Simulation summary

According to DFT-PBE, CrNaS4Te (P2/m, No. 10) (uniaxially strained by -4.5% along [010], zero transverse strain) has a net magnetic moment μ of 0.43 μB/atom.
At the WC level, Co3Fe2Ni3 (R-3m, No. 166) shows a net magnetic moment μ of 1.51 μB/atom.
According to WC, Co7PtSi4 (Pmm2, No. 25) has a net magnetic moment μ of 0.11 μB/atom.
At the DFT-PBEsol level, CoO (I-4m2, No. 119) shows a net magnetic moment μ of 0.00 μB/atom.
In experiments on unstrained Fe0.25Co0.25Ni0.25Pt0.25 (alloy, Fm-3m), the saturation moment per atom is 1.464 μB (magnetization isotherm at 50 K). At the DFT-PBE level, CoFeNiPt (Pmmm, No. 47) (+2% (001) biaxial strain) shows a net magnetic moment μ of 1.41 μB/atom.
According to DFT-r2SCAN, MgMnSeTe (Pmm2) (remark: not the ground state) has a net magnetic moment μ of 1.25 μB/atom.
At the optB86b-vdW level, CoNbSi2 (Pmmm, No. 47) (at the lattice parameters of CoVSi2) shows a net magnetic moment μ of 0.00 μB/atom.
According to DFT-PBEsol, La4FeCo3Si4 (I-42m) has a net magnetic moment μ of 0.02 μB/atom.
At the DFT-PBE level, Fe6Ni5Pt (P4/mmm, No. 123) ([110] axis strained uniaxially by -0.8%) shows a net magnetic moment μ of 1.64 μB/atom.
At the DFT-r2SCAN level, MoSeTe3V (P3m1, No. 156) shows a net magnetic moment μ of 0.16 μB/atom.
At the HSEsol level, Sr2TiRuO6 (P4/mmm) shows a net magnetic moment μ of 0.20 μB/atom.
According to DFT-r2SCAN, AsCr3F12 (Im-3m, No. 229) has a net magnetic moment μ of 0.19 μB/atom.
According to DFT (LDA), Nb2TiO6 (P-3m1) has a net magnetic moment μ of 0.20 μB/atom.
At the DFT-PBEsol level, Ca2CeS6W (P4/mmm, No. 123) (remark: doubtful) shows a net magnetic moment μ of 0.10 μB/atom.
According to DFT (LDA), Co2Ge (Pnma, No. 62) ([100] axis strained uniaxially by -2.25%) has a net magnetic moment μ of 0.46 μB/atom.
At the AM05 level, CoFe2Pd (P4/mmm, No. 123) (shear strain of +4.5% between the [100] and [001] directions) shows a net magnetic moment μ of 1.87 μB/atom.
At the DFT-PBEsol level, S2V (Pa-3, No. 205) (+1% (001) biaxial strain) shows a net magnetic moment μ of 0.47 μB/atom.
According to DFT-PBEsol, CaRuO3 (I4/mcm) has a net magnetic moment μ of 0.07 μB/atom.
At the WC level, Co6Fe7Ni (P2/m, No. 10) (+1% (001) biaxial strain) shows a net magnetic moment μ of 2.19 μB/atom.
At the DFT-PBEsol level, Cr2FH (P-4m2, No. 115) (at a pressure of 6 GPa) (remark: not the ground state) shows a net magnetic moment μ of 0.93 μB/atom.
When Co2GeMn (Fm-3m) is measured, the saturation moment per atom is 1.245 μB (5 K, SQUID magnetometry). At the revPBE level, full-Heusler Co2GeMn shows a net magnetic moment μ of 1.25 μB/atom.
At the DFT-PBEsol level, AlFe (Pm-3m, No. 221) shows a net magnetic moment μ of 0.35 μB/atom.
According to optB86b-vdW, NbO4V (P-4m2, No. 115) has a net magnetic moment μ of 0.33 μB/atom.
According to DFT-PBE, CoIr (R-3m, No. 166) (remark: not the ground state) has a net magnetic moment μ of 0.87 μB/atom.